DFT results

Hg3Zn2S5 in Cm
functional: DFT (r2SCAN)
direction-averaged hole mass m$_h$ (harmonic mean): 0.226 m0

Mg4Pt2PdAu in R-3m
functional: PET-OMat-S (machine-learned potential)
formation enthalpy: -0.75 eV atom⁻¹

TeP2O6F2 in P-3, sheet, 1 layer
functional: r²SCAN+D3(BJ)
formation enthalpy: -2.10 eV atom⁻¹

barium tin lead telluride (Ba$_2$Sn$_3$PbTe$_6$) in Cm, #8
functional: DFT (r2SCAN)
formation enthalpy: -0.87 eV atom⁻¹

NiCuAl4 in P-3m1, neutral Cu vacancy, 24-atom cell
functional: r²SCAN-L
electronic DOS in a window of about ±0.4 eV centered on the Fermi energy: 0.395 states/eV per atom

Sr$_2$CuO$_2$At in R$\bar{3}$m, #166, Ni replacing Cu, 1 out of 4
functional: hybrid DFT (HSE06)
remark: doubtful
computed maximum gap around the Fermi energy: 2.423 eV

intermetallic Ta$_5$Mo$_3$(010) slab in C2/m, #12, 4.8 Å thick layer
functional: DFT-PBEsol
E$_{surf}$: 3.34 J m-2

WTi2C2Si in P3m1, neutral Si vacancy (next to 3 Ti and 3 W), 48-atom cell, from the pure elements
functional: PET-OMAD-S (machine-learned potential)
E$_{form}$: 1.99 eV

Sb$_2$SnTeSe$_4$ in P1, #1
functional: SevenNet-l3i5+D3(BJ) (machine-learned potential)
Debye characteristic temperature from elastic data: 102.9 K

scandium indium sulfide (ScInS$_2$) in R$\bar{3}$m, #166, (11$\bar{2}$0) face, 5.5 Å thick layer
functional: hybrid DFT (HSE06)
computed band gap E$_g$: 1.29 eV

intermetallic PtNi$_5$ in P$\bar{3}$m1, #164
functional: PBEsol+DMFT
maximum long-time d-shell magnetic moment in the paramagnetic phase: 0.406 μ_B
largest instantaneous d-electron local moment: 1.054 μ_B
quasiparticle mass renormalisation: 2.470

intermetallic CaIrGaAl(11$\bar{2}$0) slab in R3m, #160, 4.3 Å thick layer
functional: BEEF-vdW
WF: 3.27 eV

intermetallic Hf$_2$Mn$_3$Fe(10$\bar{1}$0) slab in P6$_3$/mmc, #194, 4.2 Å thick layer
functional: vdW-DF2
WF: 3.48 eV

intermetallic CaZnSn in F$\bar{4}$3m, #216, neutral Ca-on-Sn antisite, pure-element reservoirs, 24-atom supercell
functional: r²SCAN+SOC
E$_{form}$: 2.75 eV

NiAs-type SnCu in P6$_3$/mmc, #194, Au replacing Cu, 1 out of 16
functional: vdW-DF3-opt2
electronic DOS in a window of about ±0.4 eV centered on the Fermi energy: 0.307 states/eV per atom

intermetallic Sr$_2$MgAg in Fm$\bar{3}$m, #225, Ba replacing Sr, 1 out of 16
functional: DFT-PBEsol
electronic DOS in a window of about ±0.4 eV centered on the Fermi energy: 0.797 states/eV per atom

Cu2CdGeS3Te in Cm, (010) surface, 7.9 Å film
functional: DFT-PBEsol
E$_{surf}$: 0.48 J m-2

FrLiZnPo2 in I-4m2, (100) surface, 6.8 Å film
functional: DFT (r2SCAN)
E$_{surf}$: 0.33 J m-2

intermetallic CaLa$_2$Zn(001) slab in Immm, #71, 18.4 Å thick layer
functional: HSEsol+SOC
computed band gap E$_g$: 0.00 eV

intermetallic Sc$_5$AuAl$_4$(110) slab in P4/mmm, #123, 7.1 Å thick layer
functional: hybrid DFT (HSE06)
WF: 4.00 eV

rubidium gold selenide (RbAuSe) in Cmcm, #63
functional: DFT (r2SCAN)
cell volume per atom: 32.9 Å3/atom
lab value: volume = 31.76 Å³/atom (diffraction)

Ti2NbIn in Fm-3m, Zn substituting for In, 1 in 8
functional: hybrid DFT (HSE06)
electronic DOS in a window of about ±0.4 eV centered on the Fermi energy: 0.732 states/eV per atom

Be$_2$SnSiP$_4$(100) slab in I$\bar{4}$, #82, 5.2 Å thick layer
functional: DFT (LDA)
ionization potential: 4.83 eV

zirconium niobium nitride (ZrNbN) in P4/nmm, #129, (100) face, 8.2 Å thick layer
functional: TM
remark: doubtful: it includes the strain energy of another functional's geometry
E$_{surf}$: 2.66 J m-2